When AgGaTe4 (space group P2/m) (at 1 GPa) is calculated with HSE, the computed energy band gap is 0.00 eV.
We ran HSE on AgIn3Sb2Te2 (space group P-4m2) (biaxially strained by +1% in the (001) plane) and found that its computed energy band gap is 0.41 eV.
When RuTa2 (space group I4/mmm) is calculated with HSE, the lowest ω_opt(Γ) (< 0 if imaginary) is 154.2 cm-1.
We ran PET-OMat-S (machine-learned potential) on GaSbTa6 (space group Pm-3) and found that its lowest ω_opt(Γ) (< 0 if imaginary) is 72.55 cm-1.
We ran PET-OMat-S (machine-learned potential) on CaNi2SrZn (space group Imm2) and found that its lowest ω_opt(Γ) (< 0 if imaginary) is 78.88 cm-1.
When GaIn3As2PSb (space group Cm) is calculated with r²SCAN, the crystallographic density Dx is 5.345 g/cm^3, the mean nearest-neighbor separation is 2.535 Å, the lattice constant a is 8.579 Å, the b is 8.571 Å, the lattice constant c is 6.056 Å and the interaxial angle β in the conventional cell is 90.35 deg.
When InGa3Al4N8 (space group P3m1) is calculated with rSCAN (remark: doubtful: it includes the strain energy of another functional's geometry), the formation energy per atom is -1.01 eV per atom.
When Ba2ZnSeO6 (space group Fm-3m) is calculated with GAM, the formation energy per atom is -1.45 eV per atom.
We ran HSE on Cu2HgLaZn (space group F222) and found that its computed energy band gap is 0.00 eV.
When Ba3HfO9TiZr (space group P3m1) (biaxially strained by -1% in the (0001) plane) is calculated with HSE, the computed direct band gap is 4.333 eV, the strain energy per atom is 3.097 meV/atom and the average in-plane stress (tensile positive) is -3.609 GPa.
We ran GGA-PBEsol on Al6InP7 (space group Imm2) (remark: without LO-TO splitting) and found that its highest-frequency Γ mode without LO–TO splitting is 460 cm-1.
When As5Ca5P3 (space group Cm) is calculated with LAK (remark: doubtful: it includes the strain energy of another functional's geometry), the formation energy per atom is -0.95 eV per atom.
We ran rev-vdW-DF2 on Rb2SnSrTe4 (space group I-42m) and found that its lowest ω_opt(Γ) (< 0 if imaginary) is 40.93 cm-1.
We ran LDA on KNaPH (space group P3m1) and found that its computed direct band gap is 1.239 eV.
When Ge2P2Te5 (space group P-3m1) is calculated with r2SCAN+rVV10, the formation energy per atom is 0.10 eV per atom.
When AgAsMn3 (space group P-4m2) is calculated with GGA-PBEsol, the formation energy per atom is 0.58 eV per atom.
When Cu2NiSn4 (space group C2/m) (uniaxially strained by +2% along [001]) is calculated with HSE, the computed energy band gap is 0.00 eV.
When Cd2Cs2Na2SeTe3 (space group C2) is calculated with PET-OMAD-S (machine-learned potential), the lowest ω_opt(Γ) (< 0 if imaginary) is 29.86 cm-1.
We ran LDA+SOC on L21 Co2GaMn (uniaxially strained by +1.6% along [110]) and found that its net magnetic moment μ is 1.02 μB/atom. In the lab, unstrained Co2GaMn (cubic Heusler, Fm-3m) shows a saturation moment per atom of 1.01 μB.
We ran PET-OMAD-S (machine-learned potential) on Pb2SSe2Sn2Te (space group Pm) and found that its Voigt–Reuss–Hill shear modulus is 18.00 GPa, its polycrystalline Young's modulus (Hill) is 46.65 GPa, its maximum phonon frequency at Γ (simulation cell) is 170.1 cm-1, its enthalpy of mixing ΔH_mix from the P21/m end members PbSnSSe and PbSnTeSe is 19.06 meV/atom, its Poisson's ratio (Voigt–Reuss–Hill average) is 0.296 and its longitudinal wave velocity of the polycrystalline aggregate is 2.957 km s⁻¹.
We ran PET-MAD-S 1.6 (machine-learned potential) on N6Nb2TiZr3 (space group P-6m2) and found that its bulk elastic modulus is 241 GPa.
We ran r²SCAN on Cu6S4Se4SnTe (space group Imm2) (remark: without LO-TO splitting) and found that its highest-frequency Γ mode without LO–TO splitting is 352 cm-1.
We ran r²SCAN on CsScO2 (space group P63/mmc) and found that its bulk elastic modulus is 102 GPa.
When calcium tungstate (space group P2/c) (biaxially strained by +0.8% in the (100) plane) is calculated with GGA-PBEsol, the mean atomic volume is 12.8 Å^3/atom. Experiment gives unstrained CaWO4 (I41/a) a volume of 13.03 Å³/atom (diffraction).
We ran BLYP on Nb3NiPd2Ti6 (space group Cmmm) (strained +3.38% in shear between [100] and [001]) and found that its near-Fermi-level density of states (DOS, window half-width ≈ 0.4 eV) is 1.062 states/eV per atom.
We ran r²SCAN on Br2O2Sr2Zn (space group C2/m) and found that its average nearest-neighbor distance at the 5-coordinate Br site is 3.269 Å.
We ran GGA-PBEsol on MgYNiCu (space group F-43m) and found that its formation energy per atom is -0.20 eV per atom.
We ran PBEsol+DMFT on ordered W0.5Mo0.5O2 (space group Cmmm) and found that its max. long-lived d moment (PM state) is 0.235 Bohr magnetons, its largest equal-time local magnetic moment of any d shell is 1.688 Bohr magnetons and its quasiparticle mass enhancement is 1.185.
When LiSc2TaO6 (space group R3) is calculated with WC, the directional harmonic mean hole mass ⟨1/mh*⟩⁻¹ is 2.801 m₀, the Voigt–Reuss–Hill shear modulus is 63.56 GPa, the polycrystalline Young's modulus (Hill) is 162.2 GPa, the elastic stiffness c11 is 243.0 GPa and the elastic stiffness c12 is 110.8 GPa.
When LaRh3Ga2 (space group P6/mmm) is calculated with GGA-PBEsol (remark: doubtful), the near-Fermi-level density of states (DOS, window half-width ≈ 0.2 eV) is 0.594 states/eV per atom.
When cadmium aluminate (space group P-42m) is calculated with HSE, the formation energy per atom is -2.44 eV per atom. When CdAl2O4 (Fd-3m) is measured, the formation enthalpy is -1917 kJ/mol (298 K, Kubaschewski's thermochemical tables).
When CTa2Zn (space group R-3m) is calculated with PET-MAD-S 1.6 (machine-learned potential), the Voigt–Reuss–Hill shear modulus is 89.58 GPa, the polycrystalline Young's modulus (Hill) is 228.8 GPa, the elastic stiffness c11 is 333.8 GPa, the elastic stiffness c12 is 103.8 GPa, the elastic stiffness c13 is 111.5 GPa and the elastic stiffness c33 is 235.7 GPa.